Calculated properties

| compound | space group | system | theory | remark | result | experimental value |
|---|---|---|---|---|---|---|
| Bi4Sb2S3 | P-3m1 | +0.75% biaxial strain in the (0001) plane | r²SCAN+D3(BJ) | - | volume 28.5 Å³/atom | - |
| PtPdTe3S | P3m1 | - | HSE06+D3(BJ) | - | calculated band gap 0.00 eV | - |
| InGa3AsSb3 | R3m | -1.5% biaxial strain parallel to (0001) | r²SCAN | - | strain normal to the (0001) plane 0.727 % | - |
| NiSnP | F-43m | - | GGA-PBEsol | doubtful: the cell is unstable against strain in DFT | elastic constant C11 161.1 GPa; elastic constant C12 93.60 GPa; elastic constant C44 -18.88 GPa | - |
| MgZn3Te4 | P-43m | -3% biaxial strain parallel to (110) | evGW0@r²SCAN | - | calculated smallest direct gap 2.590 eV | unstrained MgZn3Te4 (alloy, F-43m): band gap = 2.4 eV (UV-vis-NIR transmittance) |
| K2Na2SeTe | P4mm | - | PET-OMAD-S (machine-learned potential) | - | elastic constant C44 10.61 GPa; Poisson's ratio (Hill average) 0.259; longitudinal speed of sound in a polycrystal 3.336 km/s; transverse speed of sound in a polycrystal 1.903 km/s; elastic Debye temperature 199.9 K | - |
| Ta4ZnGeC2 | P-6m2 | - | TM | - | density of states within about 0.2 eV of the Fermi level 0.424 states/eV per atom | - |
| TaSi | Pnma | - | HSEsol+SOC | - | density of states within about 0.2 eV of the Fermi level 0.402 states/eV per atom | - |
| Au5Cu | Pmmm | - | vdW-DF-cx | - | density of states within about 0.2 eV of the Fermi level 0.284 states/eV per atom | - |
| CuAgB2S4 | I-4 | - | LDA | - | formation energy -0.44 eV/atom | - |
| PoTeSe4 | C2 | - | rVV10 | - | volume 29.5 Å³/atom | - |
| MgSc2SiO6 | R-3 | - | PET-OMat-S (machine-learned potential) | - | elastic constant C44 73.65 GPa; Poisson's ratio (Hill average) 0.242; longitudinal speed of sound in a polycrystal 8.103 km/s; transverse speed of sound in a polycrystal 4.725 km/s; elastic Debye temperature 720.0 K | - |
| Pb2MgSnTe4 | P4mm | same cell size and shape as Pb2CdSnTe4 | GGA-PBEsol | without LO-TO splitting | highest zone-center phonon frequency 191 cm-1 | - |
| AgAl3 | Pmmm | same cell size and shape as NiAl3 | GGA-PBEsol | without LO-TO splitting | highest zone-center phonon frequency 416 cm-1 | - |
| Fe3Co4Ge | P4/mmm | pressurized to 2 GPa | r²SCAN | - | lattice constant a 4.014 Å; lattice constant c 5.686 Å; density 8.627 g/cm³; mean distance to the nearest neighbour 2.452 Å; shortest distance from Fe to its first shell of neighbours 2.445 Å; longest distance from Fe to its first shell of neighbours 2.474 Å | - |
| InGa2Sb3 | C222 | - | MN12-SX | doubtful: the gap is so narrow that the bands may be crossed or inverted | calculated smallest direct gap 0.131 eV | - |